Computed values

Calculations on trigonal AgCu (space group P3m1, trigonal) (-0.75% biaxial strain in the (11-20) plane) with DFT (LDA) yield a theoretical band gap E$_{g}$ of 0.00 eV.
Calculations on double perovskite La$_{2}$CrFeO$_{6}$ (space group R$\bar{3}$, rhombohedral) (-2% uniaxial strain along [0001]) with AM05 (remark: not the ground state) yield a theoretical band gap E$_{g}$ of 0.00 eV.
With GFN1-xTB (tight binding), we obtain for GeSi5 (space group I-4m2) a theoretical band gap E$_{g}$ of 0.47 eV.
With GW (G0W0@PBE), we obtain for SiS2 (space group P21/c) a theoretical band gap E$_{g}$ of 4.33 eV.
Calculations on rhombohedral ScInN$_{2}$ (space group R$\bar{3}$m, rhombohedral) (+4.5% uniaxial strain along [1-100], other dimensions held) with HSE06+D3(BJ) yield a theoretical band gap E$_{g}$ of 2.62 eV.
Calculations on trigonal Pb$_{3}$SiGe$_{4}$ (space group P3m1, trigonal) with DFT-PBEsol yield a theoretical band gap E$_{g}$ of 0.00 eV.
Calculations on gamma-tellurium dioxide (space group P2$_{1}$2$_{1}$2$_{1}$, orthorhombic) (-1% biaxial strain in the (100) plane) with PBE0@PBE yield a theoretical band gap E$_{g}$ of 4.79 eV. Measurements on unstrained TeO2 (amorphous) find an optical gap of 3.79 eV (bulk glass).
With RPBE, we obtain for hexagonal rhenium trioxide (ReO$_{3}$) (space group P6$_{3}$22, hexagonal) (+3% biaxial strain in the (0001) plane) a theoretical band gap E$_{g}$ of 0.00 eV. As measured, unstrained ReO3 (Pm-3m) has a band gap of 0 eV (a metal, no gap).